Mo2Ta2O11 [R-3m] was studied in r²SCAN, where its bulk modulus equals 48 GPa.
Ta3Sb5O16 [P-1] was studied in GGA-PBEsol, where its bulk modulus equals 104 GPa.
Within r²SCAN, AlWCN [P6_3mc] is found to have a bulk modulus of 324 GPa.
Within r²SCAN, InPtY [P-62m] is found to have a bulk modulus of 110 GPa.
ordered Mg0.25Cd0.75Te [R3m] was studied in r²SCAN, where its bulk modulus equals 40 GPa.
LaTa4O12 [Im-3m] was studied in r²SCAN, where its bulk modulus equals 215 GPa.
Rh5La6 [Amm2] was studied in r²SCAN, where its bulk modulus equals 63 GPa.
HfAgCsTe3 [Cmcm] was studied in r2SCAN+rVV10, where its bulk modulus equals 29 GPa.
ZrMg4S5 [P6_3/mmc] was studied in r²SCAN, where its bulk modulus equals 90 GPa.
Within r2SCAN+rVV10, Al7RuSi16O42(O2)3 [P1] is found to have a bulk modulus of 55 GPa.
Measurements on ZnP2 (P43212) find a bulk modulus of 63.6 GPa (single crystal, ultrasonic velocities). Within r²SCAN, α-zinc diphosphide [P4_32_12] is found to have a bulk modulus of 77 GPa.
Within r²SCAN, Mg13Al2O16 [C2/m] is found to have a bulk modulus of 167 GPa.
Sr3As2O6 [R-3m] was studied in r²SCAN, where its bulk modulus equals 75 GPa.
Within r²SCAN, Ga4O5 [C2/m] is found to have a bulk modulus of 130 GPa.
Within r2SCAN+rVV10, stannite Cu2HgSiTe4 [I-42m] is found to have a bulk modulus of 57 GPa.
SrNd3Os4Si12 [Imm2] was studied in r²SCAN, where its bulk modulus equals 122 GPa.
Ti9CuC6Sb2 [C2/m] was studied in GGA-PBEsol, where its bulk modulus equals 168 GPa.
Within GGA-PBEsol, CrVP [P-62m] is found to have a bulk modulus of 249 GPa.
W2Ta14CsSi16N40 [Amm2] was studied in r²SCAN, where its bulk modulus equals 82 GPa.
Within r²SCAN, ordered Ga0.5Al0.5Sb [R3m] is found to have a bulk modulus of 55 GPa.
Within r2SCAN+rVV10, Zr2HSe [P4/nmm] is found to have a bulk modulus of 101 GPa.
Within GGA-PBEsol, Pd3As2Se4 [Pbca] is found to have a bulk modulus of 105 GPa.
Nb5N6 [Cmmm] was studied in r²SCAN, where its bulk modulus equals 290 GPa.
Within r²SCAN, W7In8Se14S8 [R3] is found to have a bulk modulus of 26 GPa.
KCoGa2 [Cmme] was studied in r²SCAN, where its bulk modulus equals 19 GPa.
Within GGA-PBEsol, V2SnCS2 [P-3m1] is found to have a bulk modulus of 118 GPa.
AlZr2N [P6_3/mmc] was studied in r²SCAN, where its bulk modulus equals 151 GPa.
Within r2SCAN+rVV10, BeZnHgTe3 [C222_1] is found to have a bulk modulus of 51 GPa.
Ta2NbCo3Si3 [Pnma] was studied in r²SCAN, where its bulk modulus equals 247 GPa.
Within r²SCAN, Ni16Pt16Ge6Si24BAs [P1] is found to have a bulk modulus of 176 GPa.
Within r²SCAN, V7S12 [C2/m] is found to have a bulk modulus of 37 GPa.
Within r2SCAN+U, SrCa3Mn8O16 [Pm] is found to have a bulk modulus of 135 GPa.